Computed values

DFT-PBEsol gives GeTiO4 (C2) a density of 2.478 g/cm³, a lattice constant a of 5.760 Å, a lattice constant b of 9.614 Å, a lattice constant c of 8.933 Å and a mean distance from the Ti site to its 4 nearest neighbours of 1.804 Å. DFT (r2SCAN) gives HfZr2Se6 (P-3m1) a density of 6.543 g/cm³, a mean distance to the nearest neighbour of 2.812 Å, a lattice constant a of 4.502 Å, a lattice constant c of 12.07 Å and a mean distance from the Se site to its 4 nearest neighbours of 2.847 Å. DFT (r2SCAN) gives ordered Hf3Sn0.5Si0.5 (Pm-3) a density of 12.32 g/cm³, a mean distance to the nearest neighbour of 2.793 Å, a lattice constant a of 5.474 Å and a mean distance from the Sn site to its 12 nearest neighbours of 3.068 Å. DFT (r2SCAN) predicts that Nb2Cu (P6_3/mmc) has a density of 8.647 g/cm³, a mean distance to the nearest neighbour of 2.642 Å, a lattice constant a of 4.504 Å, a lattice constant c of 5.451 Å and a mean distance from the Nb site to its first shell of neighbours of 2.965 Å. DFT (r2SCAN) predicts that ordered Ti4FeIn0.5Ga2.5 (I4/mmm) has a density of 6.508 g/cm³, a mean distance to the nearest neighbour of 2.683 Å, a lattice constant a of 4.044 Å, a lattice constant c of 29.89 Å and a mean distance from the Ti site to its first shell of neighbours of 2.877 Å. DFT (r2SCAN) predicts that Pt3Ge (P6_3/mmc) has a density of 17.91 g/cm³, a mean distance to the nearest neighbour of 2.718 Å, a lattice constant a of 5.667 Å, a lattice constant c of 4.385 Å and a mean distance from the Pt site to its 12 nearest neighbours of 2.788 Å. r²SCAN+D3(BJ) gives PtNb2Se6 (C2/m) a density of 7.169 g/cm³, a mean distance to the nearest neighbour of 2.539 Å, a lattice constant a of 13.40 Å, a lattice constant b of 3.552 Å, a lattice constant c of 8.622 Å and a β of the conventional cell of 105.3 °. DFT (r2SCAN) gives MnRh2Se4 (C2/m) a density of 6.874 g/cm³, a mean distance to the nearest neighbour of 2.528 Å, a lattice constant a of 13.08 Å, a lattice constant b of 3.754 Å, a lattice constant c of 6.538 Å and a β of the conventional cell of 119.8 °. DFT (r2SCAN) gives Zr3Nb3Ge2Si (P-62m) a density of 7.244 g/cm³, a mean distance to the nearest neighbour of 2.720 Å, a lattice constant a of 7.231 Å, a lattice constant c of 3.674 Å and a mean distance from the Zr site to its 12 nearest neighbours of 2.995 Å. DFT (r2SCAN) gives Pd4Ag3Al (I4/mmm) a density of 10.35 g/cm³, a mean distance to the nearest neighbour of 2.702 Å, a lattice constant a of 4.227 Å, a lattice constant c of 13.94 Å and a mean distance from the Ag site to its 14 nearest neighbours of 2.932 Å. hybrid DFT (HSE06) gives Li2HgSiSe4 (Aem2) a density of 4.746 g/cm³, a mean distance to the nearest neighbour of 2.383 Å, a lattice constant a of 8.383 Å, a lattice constant b of 8.413 Å and a lattice constant c of 11.08 Å. DFT-PBEsol predicts that PdNi2 (P-3m1) has a density of 10.32 g/cm³, a mean distance to the nearest neighbour of 2.475 Å, a lattice constant a of 2.597 Å, a lattice constant c of 6.162 Å and a mean distance from the Pd site to its 12 nearest neighbours of 2.603 Å. DFT-PBEsol gives Ti4MoSe8 (C2/m) a density of 5.947 g/cm³, a mean distance to the nearest neighbour of 2.522 Å, a lattice constant a of 11.87 Å, a lattice constant b of 7.080 Å, a lattice constant c of 8.473 Å and a β of the conventional cell of 133.9 °. In the lab, CdTe (cubic, F-43m) shows a density of 5.85 g/cm³. hybrid DFT (HSE06) gives CdTe (R3m) a density of 5.636 g/cm³, a mean distance to the nearest neighbour of 2.841 Å, a lattice constant a of 4.638 Å, a lattice constant c of 34.16 Å and a mean distance from the Cd site to its 4 nearest neighbours of 2.842 Å. DFT (r2SCAN) predicts that Y3Mg4Al2 (C2/m) has a density of 3.164 g/cm³, a mean distance to the nearest neighbour of 2.960 Å, a lattice constant a of 11.02 Å, a lattice constant b of 4.929 Å, a lattice constant c of 9.269 Å and a β of the conventional cell of 119.4 °. DFT (r2SCAN) predicts that ordered Ta0.25Nb0.75As (Cm) has a density of 8.987 g/cm³, a mean distance to the nearest neighbour of 2.620 Å, a lattice constant a of 12.26 Å, a lattice constant b of 3.450 Å, a lattice constant c of 6.912 Å and a β of the conventional cell of 106.4 °. DFT (r2SCAN) gives ordered In0.2Ga0.8P0.6Sb0.4 (Imm2) a density of 4.940 g/cm³, a mean distance to the nearest neighbour of 2.469 Å, a lattice constant a of 4.089 Å, a lattice constant b of 4.114 Å, a lattice constant c of 29.18 Å and a mean distance from the P site to its 4 nearest neighbours of 2.444 Å. Experimentally, SnI4 (cubic, Pa-3) has a density of 4.46 g/cm³ (298 K). r²SCAN+D3(BJ) predicts that SnI4 (I-42m) has a density of 4.494 g/cm³, a mean distance to the nearest neighbour of 2.685 Å, a lattice constant a of 6.209 Å, a lattice constant c of 12.01 Å and a mean distance from the Sn site to its 4 nearest neighbours of 2.685 Å. hybrid DFT (HSE06) gives Ca2C3 (Pnnm) a density of 2.240 g/cm³, a mean distance to the nearest neighbour of 1.792 Å, a lattice constant a of 5.533 Å, a lattice constant b of 7.034 Å, a lattice constant c of 4.425 Å and a mean distance from the Ca site to its 5 nearest neighbours of 2.551 Å. DFT (r2SCAN) predicts that CoPt3Ni2V3 (Imm2) has a density of 12.49 g/cm³, a mean distance to the nearest neighbour of 2.489 Å, a lattice constant a of 2.642 Å, a lattice constant b of 4.358 Å, a lattice constant c of 21.13 Å and a mean distance from the V site to its 11 nearest neighbours of 2.605 Å. DFT-PBEsol gives Ag7Si2 (P-3m1) a density of 9.189 g/cm³, a mean distance to the nearest neighbour of 2.670 Å, a lattice constant a of 4.506 Å, a lattice constant c of 8.337 Å and a mean distance from the Ag site to its first shell of neighbours of 2.949 Å. DFT (r2SCAN) gives In2Si (Fm-3m) a density of 5.663 g/cm³, a mean distance to the nearest neighbour of 2.906 Å, a lattice constant a of 6.711 Å and a mean distance from the Si site to its 8 nearest neighbours of 2.906 Å. DFT-PBEsol gives Mg3ZnPb2S4Se2 (P1) a density of 4.474 g/cm³, a mean distance to the nearest neighbour of 2.476 Å, a lattice constant a of 6.358 Å, a lattice constant b of 7.454 Å, a lattice constant c of 7.541 Å and a mean distance from the Pb site to its 4 nearest neighbours of 2.910 Å. DFT-PBEsol gives HfRu3Si4 (Pm) a density of 8.267 g/cm³, a mean distance to the nearest neighbour of 2.412 Å, a lattice constant a of 5.684 Å, a lattice constant b of 3.093 Å, a lattice constant c of 7.044 Å and a β of the conventional cell of 105.5 °. DFT (r2SCAN) gives Ca2HfSc3Ir4 (C222) a density of 8.891 g/cm³, a mean distance to the nearest neighbour of 2.757 Å, a lattice constant a of 6.171 Å, a lattice constant b of 11.40 Å, a lattice constant c of 6.174 Å and a mean distance from the Sc site to its 4 nearest neighbours of 2.704 Å. DFT (r2SCAN) predicts that Cs2KPb2Cl8 (P-1) has a density of 2.734 g/cm³, a mean distance to the nearest neighbour of 2.890 Å, a lattice constant a of 8.712 Å, a lattice constant b of 9.281 Å, a lattice constant c of 9.829 Å and a mean distance from the Cs site to its 6 nearest neighbours of 3.455 Å. Experiment gives YPO4 (I41/amd) a density of 4.31 g/cm³ and a = 6.888, c = 6.021 Å (zircon). DFT-PBEsol gives YPO4 (I4_1/amd) a density of 4.979 g/cm³, a mean distance to the nearest neighbour of 2.088 Å, a lattice constant a of 5.080 Å, a lattice constant c of 9.506 Å and a mean distance from the P site to its 8 nearest neighbours of 2.053 Å. DFT (r2SCAN) predicts that CrSbO4 (Cmmm) has a density of 6.095 g/cm³, a mean distance to the nearest neighbour of 1.974 Å, a lattice constant a of 6.397 Å, a lattice constant b of 6.558 Å, a lattice constant c of 3.089 Å and a mean distance from the Cr site to its 6 nearest neighbours of 1.988 Å. DFT-PBEsol gives SmFeSn (P4/nmm) a density of 7.946 g/cm³, a mean distance to the nearest neighbour of 2.817 Å, a lattice constant a of 4.316 Å, a lattice constant c of 7.288 Å and a mean distance from the Sn site to its 4 nearest neighbours of 2.637 Å. DFT (r2SCAN) gives Hg2Al3 (P-3m1) a density of 7.665 g/cm³, a mean distance to the nearest neighbour of 2.711 Å, a lattice constant a of 4.314 Å, a lattice constant c of 6.480 Å and a mean distance from the Hg site to its 8 nearest neighbours of 2.877 Å. Measurements on TiFe2Al (Fm-3m) find a = 5.879 Å. DFT-PBEsol gives TiFe2Al (Fm-3m) a density of 6.496 g/cm³, a mean distance to the nearest neighbour of 2.493 Å, a lattice constant a of 5.756 Å and a mean distance from the Fe site to its 8 nearest neighbours of 2.493 Å. When LaSi2 (I41/amd) is measured, the density is 5.14 g/cm³ (X-ray) and a = 4.28, c = 13.75 Å (C_c (ThSi2 type)). DFT-PBEsol predicts that alpha-ThSi2-type LaSi2 has a density of 5.140 g/cm³, a mean distance to the nearest neighbour of 2.609 Å, a lattice constant a of 4.266 Å, a lattice constant c of 13.85 Å and a mean distance from the La site to its 12 nearest neighbours of 3.201 Å.